{"formula": "ferroelectric orthorhombic ZrO2", "case": "(100) surface, 5.3 Å film", "xc": "HSE06@PBE", "calculated band gap [eV]": 5.68, "experiment": "ZrO2 (phase not stated): band gap = 5.8 eV (gate oxide)"}
{"formula": "Ca4PAsI2", "sg": "C2/m", "case": "(010) surface, 4.4 Å film", "xc": "LDA", "calculated band gap [eV]": 1.80}
{"formula": "rutile GeO2", "sg": "P42/mnm", "case": "(100) surface, 4.4 Å film", "xc": "r²SCAN", "calculated band gap [eV]": 3.37, "experiment": "bulk GeO2 (rutile, P42/mnm): band gap = 4.68 eV (10 K, optical absorption)"}
{"formula": "TaNbSb2", "sg": "Imm2", "case": "(100) surface, 7.3 Å film", "xc": "GGA-PBE", "calculated band gap [eV]": 0.00}
{"formula": "Cu", "case": "(110) film, about 9 Å thick", "xc": "GGA-PBEsol", "calculated band gap [eV]": 0.00}
{"formula": "HfTa2O6", "sg": "P-3m1", "xc": "GGA-PBE", "calculated band gap [eV]": 0.00}
{"formula": "β-Si3N4", "sg": "P6_3/m", "case": "(0001) surface, 5.9 Å film", "xc": "HSE06@PBE", "calculated band gap [eV]": 3.57, "experiment": "bulk Si3N4 (amorphous): band gap = 5.0 eV (approximate value)"}
{"formula": "NbW2Si6", "sg": "C2/m", "case": "(001) surface, 18.1 Å film", "xc": "GGA-PBE", "calculated band gap [eV]": 0.00}
{"formula": "rocksalt CdS", "sg": "Fm-3m", "xc": "r²SCAN", "calculated band gap [eV]": 0.73, "experiment": "CdS (wurtzite, zincblende): band gap = 2.42 eV (300 K, direct)"}
{"formula": "Cr2Tl", "sg": "I4/mmm", "case": "(100) surface, 6.1 Å film", "xc": "vdW-DF-cx", "remark": "doubtful", "calculated band gap [eV]": 0.00}
{"formula": "Ta2NbC3", "sg": "Immm", "case": "(001) surface, 4.8 Å film", "xc": "RPBE", "calculated band gap [eV]": 0.00}
{"formula": "Y3C2I", "sg": "P-3m1", "case": "(11-20) surface, 3.7 Å film", "xc": "HSEsol", "calculated band gap [eV]": 0.37}